Computed values

Crystal, Space group, Case, Method, Calculated band gap [eV], lab value
ordered Cs0.25Na1.75S5, P2_1/c, -, HSE06, 2.82, -
copper nickel platinum oxide (CuNi2PtO5), P-1, -, r2SCAN+U, 0.84, -
GaTiN2, Amm2, no spin, r2SCAN, 0.00, -
WSbO5, Cc, -, r2SCAN+rVV10, 1.87, -
zinc silicate, Fddd, -, HSE06, 4.38, "Zn2SiO4 (willemite, R-3): band gap = 5.4 eV"
lithium iodide, P6_3mc, -, HSE06, 5.41, "LiI (P63mc): optical gap = 6.12 eV (film, exciton spectrum)"
Cu3WSe5, P-421m, -, r2SCAN+rVV10, 0.00, -
calcite-type iron borate, -, -, r2SCAN+U+rVV10, 2.65, -
Zr-Pt-Pb compound ZrPtPb, F-43m, -, r2SCAN, 0.95, -
MnFeXeF8, P2/m, -, HSE06, 0.00, -
potassium cyanide, R3m, -, DD-RSH-CAM, 9.89, -
AuMoAsS, R3m, -, HSE06, 0.60, -
Mn2CsSbBr2, Cmm2, -, r2SCAN, 0.00, -
aluminum tantalum niobium oxide (Al4TaNb3O16), Pm, -, HSE06, 5.15, -
ZnGeC, P2_1/c, -, r2SCAN, 0.00, -
Pt2K2Rb7C4I5, C2/m, -, HSE06, 1.82, -
zinc molybdenum oxide (ZnMo3O7), R3, -, HSE06, 1.89, -
Cu6GeWS8, F-43m, -, HSE06, 1.68, -
chalcopyrite BeSiAs2, -, -, HSE06, 1.66, -
Mn6Nb6Ge4BSb, P-62m, -, r2SCAN, 0.00, -
AlO4N, F-43m, -, HSE06, 2.55, -
ScRhW3O12, R-3, start: HSE06, GW (G0W0@HSE06), 4.75, -
Cu2SiO4, I4_1/amd, -, r2SCAN+U, 1.40, -
lithium magnesium arsenide (Li2MgAs2), P4/mbm, -, r2SCAN+rVV10, 0.00, -